Computed values

NiK2H6 (Fm-3m) | r²SCAN | optical dielectric constant calculated with r2SCAN: 2.70
In4RbIBr4 (P4) | HSE06 | calculated smallest direct band-gap energy Eg,dir: 2.38 eV
lead dichloride (PbCl2) (P4/nmm) | r²SCAN | magnetic moment per atom: 0.00 Bohr magnetons per atom
iridarsenite (iridium diarsenide) (P2_1/c) | r²SCAN | volumetric mass density: 10.73 g/cc | formation energy ΔEcp relative to the most competing phases: -115 meV per atom | E_coh per atom: 4.84 eV atom⁻¹; vs expt.: density 10.92 g/cm³ (arsenopyrite, 298 K)
zirconium nitride iodide (ZrNI) (P2_1/c) | r²SCAN+rVV10 | frequency of the lowest-lying optical mode: 26 1/cm | frequency of the highest optical mode at the Γ point (LO–TO splitting included): 655 1/cm
ThSiO4 (P21/c) | r²SCAN (remark: without LO-TO splitting) | top zone-centre optical mode: 989 1/cm
Li4K2Te5 (Immm) | r²SCAN | magnetic moment per atom: 0.00 Bohr magnetons per atom
HgCl2·H2O (P2_1) | r²SCAN+rVV10 | volume: 17.4 Å³/atom
K2BeTe2 (Ibam) | HSE06 | calculated smallest direct band-gap energy Eg,dir: 3.42 eV
LuSI (Pmmn) | r²SCAN | calculated band-gap energy: 3.00 eV
TaWO7Cl (P-1) | r²SCAN+rVV10 | formation enthalpy: -1.95 eV atom⁻¹
Rh2MnH (I-4m2) | r²SCAN | root-mean-square band velocity at EF: 3.22 10⁵ m/s | squared plasma energy (ħω_p)² of the majority spin channel less that of the minority channel: 0.0 eV²
SrTmPb (I4/mmm) | PET-OMat, Reuss's bound at 300 K (on a structure that the potential relaxed and DFT didn't) | Reuss bulk modulus at 300 K from a machine-learning interatomic potential: 31 GPa
Li2BiO3H (Pm) | r²SCAN+D4 | volume: 11.6 Å³/atom
yttrium metaborate (YB3O6) (Pca2_1) | r²SCAN | optical permittivity ε_opt: 3.39
Y2SiI (P6_3/mmc) | r²SCAN | ρ(300 K) for 8 nm × 8 nm wire from r2SCAN: 39.0 micro-ohm cm
Y5Ca3As4 (R-3m) | r²SCAN | magnetic moment per atom: 0.00 Bohr magnetons per atom
LiCa4(BO3)3 (Cc) | r²SCAN | volume: 11.5 Å³/atom
Sn2Cs3Sb2Br (Fmmm) | r²SCAN | magnetic moment per atom: 0.00 Bohr magnetons per atom
Sb4Te2Se (R-3m), temperature: 300 | r²SCAN | Seebeck coefficient at zero doping and T = 300 K supported by both carrier scattering models: 108 μV/K
lead tin tetrafluoride (PbSnF4) (R-3m) | HSE06 | calculated band-gap energy: 4.45 eV; vs expt.: PbSnF4 (fluorite, Fm-3m): band gap 3.5 eV (quenched to room temperature)
IrAsSe (P213) | r²SCAN+rVV10 | volume: 17.6 Å³/atom
Sn2CuLi2 (P-3m1) | r²SCAN | fraction of incident solar radiation absorbed by a flat surface: 44 % | LSPR quality factor −ε′/ε″ (λ = 633 nm): 0.00 | spectral reflectance at 633 nm: 31 % | light transmittance τv of a layer of thickness 10 nm under daylight illumination: 47 % | variation of reflectance R with polarisation at 633 nm: 8 points | second-largest principal plasma energy ħω_p as a fraction of the largest: 1
lutetium oxysulphide (Lu2O2S) (P-3m1) | HSE06+D3 | calculated smallest direct band-gap energy Eg,dir: 4.30 eV | volumetric mass density: 9.15 g/cc | formation energy ΔEcp relative to the most competing phases: -120 meV per atom; vs expt.: band gap 4.48 eV (powder, diffuse reflectance), density 8.9 g/cm³